Simulation summary

With HSE06+D3, we obtain for C16H8F6O6S2 (space group P-1) (pressure: 1.5 GPa) (remark: doubtful) a hole mass (harmonic mean over directions) of 2.313 m_e. Calculations on Ca4HgTe4S (space group Immm) with DFT (r2SCAN) yield a mean electron effective mass of 0.88 electron masses. Calculations on Mo3Ru4Ti (space group I4/mmm) with hybrid DFT (HSE06) (remark: without LO-TO splitting) yield a highest zone-center phonon frequency of 336 cm⁻¹. With M06-SX, we obtain for SrMoS4 (space group I41/amd) ((001) biaxial strain, ε = +1.5%) a computed smallest direct gap of 2.207 eV. With hybrid DFT (HSE06), we obtain for Cd4HgTe2Se3 (space group Cm) (+3% biaxial strain in the (100) plane) a computed band gap of 0.36 eV. Calculations on Rh2CoAl2 (space group I4/mmm) with PET-OMat-S (machine-learned potential) yield a formation energy of -0.44 eV per atom. With DFT (r2SCAN), we obtain for Pd9CuSn2 (space group P4/mmm) a volume of 15.5 Å³ per atom. With hybrid DFT (HSE06), we obtain for Mg2CrTaN4 (space group P2/m) (uniaxially strained by +1.5% along [100]) a computed band gap of 1.63 eV. Calculations on BaCa3O4 (space group Cmmm) with hybrid DFT (HSE06) yield a computed smallest direct gap of 4.394 eV, a shear modulus (Hill average) of 60.20 GPa, a Young's modulus (Hill average) of 150.1 GPa, a Poisson's ratio (Hill average) of 0.247, a longitudinal speed of sound in a polycrystal of 6.493 km/s and a transverse speed of sound in a polycrystal of 3.764 km/s. Calculations on C5Cl3MnO5Sn (space group P21/c) (under biaxial strain of +2% in the (001) plane, other dimensions fixed) with hybrid DFT (HSE06) yield a computed smallest direct gap of 4.677 eV. Calculations on In4NAs2Sb (space group R3m) (uniaxially strained by -2% along [0001]) with PET-OMat-S (machine-learned potential) yield an energy relative to the unstrained cell of 2.923 meV/atom and a uniaxial stress, positive in tension of -1.679 GPa. With DFT (r2SCAN), we obtain for Nb4Ta3Mo2 (space group P-3m1) (in the unit cell of Nb4W3Mo2) (remark: doubtful) a density of states within about 0.2 eV of the Fermi level of 0.946 states/eV per atom. With BLYP, we obtain for AlCu7 (space group P-6m2) a density of states within about 0.2 eV of the Fermi level of 0.242 states/eV per atom. Calculations on ScSbLa2O6 (space group R3) with revTPSS yield a computed band gap of 2.48 eV. With MACE-MPA-0 (machine-learned potential), we obtain for MgZr3P (space group Pm-3m) (remark: without LO-TO splitting) a highest zone-center phonon frequency of 465 cm⁻¹. With DFT-LDA, we obtain for TiMnS8 (space group P422) a computed band gap of 0.00 eV. Calculations on titanium dioxide(B) (shear strain of +2.25% between the [001] and [010] directions) with SevenNet-0 (machine-learned potential) yield an energy relative to the unstrained cell of 0.959 meV/atom and a shear stress of 1.124 GPa. With hybrid DFT (HSE06), we obtain for CdSbSe2I (space group C2/m) a volume of 29.7 Å³ per atom. Calculations on CsCl-type MgLa with HSE12+SOC yield a volume of 31.9 Å³ per atom. Measurements on MgLa (Pm-3m) find a volume of 31.29 Å³/atom (diffraction). With DFT (PBEsol), we obtain for L12 TiCo3 a density of 8.395 g/cm³, a mean distance to the nearest neighbour of 2.505 Å, a lattice constant a of 3.542 Å and a mean distance from the Ti site to its 12 nearest neighbours of 2.505 Å. As measured, it has a = 3.612 Å (295 K). With MACE-MPA-0 (machine-learned potential), we obtain for WNbV2C3 (space group R3m) a bulk modulus of 288 GPa. Calculations on β-Li3TaO4 (space group C2/c) (-3% uniaxial strain along [100], other dimensions held) with DFT (PBEsol) yield a mean electron effective mass of 1.53 electron masses. Calculations on CrInTe4 (space group P2/m) with vdW-DF-cx yield a density of states within about 0.4 eV of the Fermi level of 0.516 states/eV per atom and a largest spin moment on one atom of 2.585 μB. Calculations on C30H12O4 (space group P-1) (pressure: 2 GPa) with HSE06+D3 yield a volume of 8.8 Å³ per atom. In the lab, C30H12O4 (P-1) at ambient pressure shows a volume of 9.64 Å³/atom (100 K, diffraction). With vdW-DF2, we obtain for Ga2STe2 (space group R-3m) (in the unit cell of Sb2STe2) a computed band gap of 0.00 eV. With PET-OMat-S (machine-learned potential), we obtain for MoRu2RhAl2 (space group P4mm) a bulk modulus of 216 GPa. With hybrid DFT (HSE06), we obtain for Sr2VNbO6 (space group C2/m) (in the ferromagnetic phase) a net magnetic moment of 0.20 μB per atom. With hybrid DFT (HSE06), we obtain for Sr2RuCuZn6 (space group C2/m) (+1% biaxial strain in the (001) plane) a computed band gap of 0.00 eV. With PET-OMAD-S (machine-learned potential), we obtain for TaSi3C4 (space group Amm2) (at 6 GPa) a volume of 11.0 Å³ per atom. Calculations on Mg4IrPtAl2 (space group P-6m2) (at 6 GPa) with optB88-vdW yield a density of states within about 0.2 eV of the Fermi level of 0.438 states/eV per atom. Calculations on Sn4Ge2Se3Te3 (space group P2/m) (pressure: 2 GPa) with DFT (r2SCAN) yield a lattice constant a of 7.284 Å, a lattice constant b of 4.234 Å, a lattice constant c of 10.44 Å, a density of 6.392 g/cm³ and a mean distance to the nearest neighbour of 2.939 Å. With DFT (r2SCAN), we obtain for ZnBr3 (space group C2) a volume of 32.6 Å³ per atom.